At the PBEsol+U level, Zn3V2O8 (Cmce) shows a computed largest energy gap near the Fermi level of 2.950 eV and a computed highest occupied to lowest unoccupied eigenvalue gap of 2.950 eV. When it is measured, the band gap is 2.96 eV (powder, UV-vis absorption edge with integrating sphere).